DFT results

[DFT-r2SCAN] Co3H [P6322]: maximum local magnetic moment = 1.72 μB, saturation magnetisation μ_0M_s = 1.74 T, absolute spin polarisation at the Fermi level = 65 %, min(E_non-FM) − E_FM = 139 meV per magnetic atom
[DFT-PBE] Sr2CoN2 [I4/mmm]: maximum local magnetic moment = 1.23 μB, saturation magnetisation μ_0M_s = 0.21 T, absolute spin polarisation at the Fermi level = 12 %, min(E_non-FM) − E_FM = 8 meV per magnetic atom
[DFT-r2SCAN] FeAgRb₂F₆ [Fm3̄m]: maximum local magnetic moment = 3.99 μB, saturation magnetisation μ_0M_s = 0.00 T, min(E_non-FM) − E_FM = -9 meV per magnetic atom
[DFT-r2SCAN] Cu₂La₂SrO₆ [I4/mmm]: maximum local magnetic moment = 0.49 μB, saturation magnetisation μ_0M_s = 0.00 T, min(E_non-FM) − E_FM = -72 meV per magnetic atom
[DFT-r2SCAN] Hg₄Sc₃C [Immm]: maximum local magnetic moment = 0.24 μB, saturation magnetisation μ_0M_s = 0.08 T, absolute spin polarisation at the Fermi level = 19 %, min(E_non-FM) − E_FM = 1 meV per magnetic atom
[DFT-r2SCAN] half-Heusler CoMnSb [F4̄3m]: maximum local magnetic moment = 3.68 μB, saturation magnetisation μ_0M_s = 0.73 T, absolute spin polarisation at the Fermi level = 68 %, min(E_non-FM) − E_FM = 9 meV per magnetic atom; vs measured: saturation moment per atom 1.4 μB (C1b)
[r²SCAN+U] VRb₃F₅ [P6₃/mcm]: maximum local magnetic moment = 2.28 μB, saturation magnetisation μ_0M_s = 0.00 T, min(E_non-FM) − E_FM = -12 meV per magnetic atom
[DFT-r2SCAN] NiCo₂Ta [Ama2] (remark: the magnetic order is undecided): maximum local magnetic moment = 1.26 μB, saturation magnetisation μ_0M_s = 0.00 T, absolute spin polarisation at the Fermi level = 0.0 %, min(E_non-FM) − E_FM = -1.7 meV per magnetic atom
[DFT-r2SCAN] Os₂RaO₆ [Cmcm]: maximum local magnetic moment = 0.89 μB, saturation magnetisation μ_0M_s = 0.00 T, min(E_non-FM) − E_FM = -148 meV per magnetic atom
[DFT-r2SCAN] La₅Sb₃As [P6₃/mcm]: maximum local magnetic moment = 0.39 μB, saturation magnetisation μ_0M_s = 0.10 T, absolute spin polarisation at the Fermi level = 8 %, min(E_non-FM) − E_FM = 15 meV per magnetic atom
[DFT-r2SCAN] SnVRh₂ [Fm3̄m]: maximum local magnetic moment = 1.87 μB, saturation magnetisation μ_0M_s = 0.56 T, absolute spin polarisation at the Fermi level = 59 %, min(E_non-FM) − E_FM = 66 meV per magnetic atom
[r²SCAN+U] perovskite CoTlF₃: maximum local magnetic moment = 2.65 μB, saturation magnetisation μ_0M_s = 0.00 T, min(E_non-FM) − E_FM = -41 meV per magnetic atom
[DFT-r2SCAN] PtNi₂Mn [I4/mmm]: maximum local magnetic moment = 3.75 μB, saturation magnetisation μ_0M_s = 1.29 T, absolute spin polarisation at the Fermi level = 53 %, min(E_non-FM) − E_FM = 32.8 meV per magnetic atom
[r²SCAN+U] Ti₂RbF₇ [P4/mmm]: maximum local magnetic moment = 0.69 μB, saturation magnetisation μ_0M_s = 0.00 T, min(E_non-FM) − E_FM = -24 meV per magnetic atom
[r²SCAN+U] TlFeO2 [Ima2]: maximum local magnetic moment = 3.69 μB, saturation magnetisation μ_0M_s = 0.00 T, min(E_non-FM) − E_FM = -304 meV per magnetic atom
[r²SCAN+rVV10] CrAsTe₃ [C2/m]: maximum local magnetic moment = 3.21 μB, saturation magnetisation μ_0M_s = 0.00 T, min(E_non-FM) − E_FM = -2.3 meV per magnetic atom
[r²SCAN+U] Ag3NiF6 [P21/c]: maximum local magnetic moment = 1.68 μB, saturation magnetisation μ_0M_s = 0.09 T, min(E_non-FM) − E_FM = 2 meV per magnetic atom
[DFT-r2SCAN] ZrYSb [I4/mmm] (remark: the magnetic order is undecided): maximum local magnetic moment = 0.10 μB, saturation magnetisation μ_0M_s = 0.06 T, absolute spin polarisation at the Fermi level = 26 %, min(E_non-FM) − E_FM = 0.0 meV per magnetic atom
[DFT-r2SCAN] OsRbOF₄ [P4/m]: maximum local magnetic moment = 1.05 μB, saturation magnetisation μ_0M_s = 0.00 T, min(E_non-FM) − E_FM = -216 meV per magnetic atom
[r²SCAN+U] VFe₃O₆ [R32]: maximum local magnetic moment = 3.92 μB, saturation magnetisation μ_0M_s = 0.00 T, min(E_non-FM) − E_FM = -98 meV per magnetic atom
[r²SCAN+U+rVV10] V₂LiCl₅ [C222₁]: maximum local magnetic moment = 2.42 μB, saturation magnetisation μ_0M_s = 0.00 T, min(E_non-FM) − E_FM = -133.6 meV per magnetic atom
[r²SCAN+rVV10] Cs2NaTcBr6 [Fm-3m] (remark: the magnetic order is undecided): maximum local magnetic moment = 1.51 μB, saturation magnetisation μ_0M_s = 0.07 T, min(E_non-FM) − E_FM = 1 meV per magnetic atom
[DFT-r2SCAN] K2NiF4-type FeSr₂O₄ (remark: the magnetic order is undecided): maximum local magnetic moment = 3.12 μB, saturation magnetisation μ_0M_s = 0.49 T, absolute spin polarisation at the Fermi level = 36 %, min(E_non-FM) − E_FM = 2 meV per magnetic atom; vs measured: ordered moment 3.5 μB (for Fe, the largest in a cycloid that falls to 1.9 μB, at 1.8 K, by neutron diffraction, on a powder)
[DFT-r2SCAN] Ni₃Fe₄H₃ [R3]: maximum local magnetic moment = 2.63 μB, saturation magnetisation μ_0M_s = 1.71 T, absolute spin polarisation at the Fermi level = 69 %, min(E_non-FM) − E_FM = 93 meV per magnetic atom